Computed values

DFT (PBEsol) gives InHf₂C [#160] a softest optical mode frequency at q = 0 (negative if unstable) of 76.52 cm⁻¹.
PET-OMAD-S (machine-learned potential) gives CoNb₂ [#140] (+1.5% (110) biaxial strain) a softest optical mode frequency at q = 0 (negative if unstable) of 93.97 cm⁻¹.
HSE06 hybrid DFT predicts that In₂ScGaN₄ [#8] has a cell volume per atom of 11 Å^3/atom.
In experiments on CuGaS2 (I-42d), the volume is 18.75 Å³/atom (diffraction). PET-MAD-S 1.6 (machine-learned potential) predicts that chalcopyrite CuGaS2 [I-42d] has a cell volume per atom of 19 Å^3/atom.
HSE06 hybrid DFT gives Zn₂Pd₂Sc [#164] a cell volume per atom of 18 Å^3/atom.
r2SCAN meta-GGA gives MoTi₅CN₅ [#156] a cell volume per atom of 10 Å^3/atom.
r2SCAN+SOC gives NbTi₂Si₂ [#127] (uniaxial strain ε = +1.5% along [110]) a near-Fermi-level density of states (DOS, window half-width ≈ 0.2 eV) of 0.447 states/eV per atom, an E(ε) − E(0) of 2.979 meV per atom and a uniaxial stress σ (positive in tension) of 4.019 GPa.
r2SCAN meta-GGA predicts that AlGa₆Sb₇ [#119] has a directionally averaged hole effective mass (harmonic mean) of 0.080 m₀.
r2SCAN meta-GGA predicts that AlInScN₃ [#156] (P = 8 GPa) (remark: without LO-TO splitting) has a highest phonon wavenumber at q = 0 (without LO–TO splitting) of 711 cm⁻¹.
HISS gives ordered Hf₀.₂₅Ti₀.₇₅N [#47] a near-Fermi-level density of states (DOS, window half-width ≈ 0.2 eV) of 0.284 states/eV per atom.
HSE06 hybrid DFT gives MnLaGe [#129] (remark: doubtful; without LO-TO splitting) a highest phonon wavenumber at q = 0 (without LO–TO splitting) of 191 cm⁻¹.
DFT (PBEsol) gives Mg3Ga [Pm-3m] a cell volume per atom of 20 Å^3/atom.
r2SCAN meta-GGA gives CuPdRhZr [#47] an E_f of -0.7 eV atom⁻¹.
HSE06 hybrid DFT gives CdCa₄SrSe₆ [#12] (remark: doubtful: it includes the strain energy of another functional's geometry) a ΔE_mix vs. C2/m SrCa₅Se₆ and C2/m SrCd₅Se₆ of 13.62 meV per atom.
r2SCAN meta-GGA gives Mg₂Si₂P₃Bi [#5] a cell volume per atom of 23 Å^3/atom.
DFT (PBEsol) predicts that Ba₆Se₃Te₂S [#12] has a longitudinal wave velocity of the polycrystalline aggregate of 3.604 km/s, a polycrystalline transverse sound velocity of 2.046 km/s and a Debye temperature from elastic wave velocities of 203.6 K.
PET-OMAD-S (machine-learned potential) gives ordered Sn₀.₂₅Si₀.₇₅ [#63] a cell volume per atom of 23 Å^3/atom.
PET-OMAD-S (machine-learned potential) predicts that AlPtCa [#189] has an arithmetic mean of the Voigt and Reuss shear moduli of 35.25 GPa, a Hill-averaged Young's modulus of 93.62 GPa, an elastic modulus C11 of 126.4 GPa, an elastic modulus C12 of 68.75 GPa, an elastic modulus C13 of 70.23 GPa and an elastic modulus C33 of 147.3 GPa.
DFT-LDA predicts that SnGaZn₅ [#123] has a cell volume per atom of 17 Å^3/atom.
r2SCANh gives InFrTe₂ [#194] a computed min. direct gap of 1.373 eV.
MS-B86bl predicts that InCu₂ [#15] (+1.2% (010) biaxial strain) has a near-Fermi-level density of states (DOS, window half-width ≈ 0.2 eV) of 0.277 states/eV per atom.
PET-OMAD-S (machine-learned potential) gives CoTa₂ [#140] (-3% biaxial strain in (001), no Poisson relaxation) (remark: without LO-TO splitting) a highest phonon wavenumber at q = 0 (without LO–TO splitting) of 311 cm⁻¹.
DFT (PBEsol) gives TiRu2RhAl2 [Cmmm] (+2.4% uniaxial strain along [010]) (remark: without LO-TO splitting) a highest phonon wavenumber at q = 0 (without LO–TO splitting) of 343 cm⁻¹.
DFT (PBEsol) gives InB2NSb2 [Cm] (remark: doubtful) a near-Fermi-level density of states (DOS, window half-width ≈ 0.2 eV) of 0.170 states/eV per atom.
HSE06 hybrid DFT predicts that Ag₃Cu [#187] has a computed energy band gap of 0.0 eV.
DFT (PBEsol) gives Al₃MnTiHf₂ [#183] (uniaxial [112̄0] strain of +2%, laterally clamped) a softest optical mode frequency at q = 0 (negative if unstable) of 107.8 cm⁻¹.
DFT (PBEsol) gives SrIr2As2 [I4/mmm] an elastic modulus C33 of 109.7 GPa, an elastic modulus C44 of 5.05 GPa and a ν_H of 0.381.
PET-MAD-S 1.6 (machine-learned potential) predicts that HgLi₂Se [#225] has a softest optical mode frequency at q = 0 (negative if unstable) of -66.03 cm⁻¹.
When TiBr3 (R-3) at ambient pressure is measured, the volume is 28.21 Å³/atom (diffraction). r2SCAN+D3(BJ) predicts that beta-TiBr₃ (P = 1 GPa) has a cell volume per atom of 26 Å^3/atom.
DFT (PBEsol) gives AgLi₂F₃ [#71] a directionally averaged hole effective mass (harmonic mean) of 1.447 m₀.
r2SCAN meta-GGA gives ordered BeS₀.₅Te₀.₅ [#122] (+1.2% (001) biaxial strain) an E(ε) − E(0) of 2.186 meV per atom and a mean biaxial stress (tension positive) of 1.575 GPa.
HSE06 hybrid DFT gives MoMgN₂ [#194] (uniaxial [0001] strain of +2%, laterally clamped) a computed energy band gap of 1.4 eV.